## tetragonal MgAl2S4 (P-42m, #111)
HSE06 results
calculated band-gap energy: 4.06 eV
observed: MgAl2S4 (Pnma): optical gap 4.33 eV (at 13 K, by optical absorption, on a single crystal)

## spinel Ni2GeO4
HSE12s results
calculated band-gap energy: 4.55 eV

## CaGeO3 perovskite (Pnma)
HISS results
calculated band-gap energy: 4.84 eV

## tetragonal MgAg2SnTe4 (I-42m, #121)
r2SCAN0 results
calculated band-gap energy: 1.62 eV

## hexagonal Al2CN2O2 (P6_3/mmc, #194)
WC results
calculated band-gap energy: 2.96 eV

## tetragonal Ba2InO3F (P4/nmm, #129)
GW (G0W0@HSE06) results
calculated band-gap energy: 4.17 eV
observed: band gap 4.28 eV (powder, diffuse reflectance)

## ZnSc2ZrN4 (I-4)
WC results
calculated band-gap energy: 2.57 eV

## trigonal Zr3SeTe5 (P3m1, #156), (0001) biaxial strain, ε = -0.8%
r2SCAN+rVV10 results
calculated band-gap energy: 0.00 eV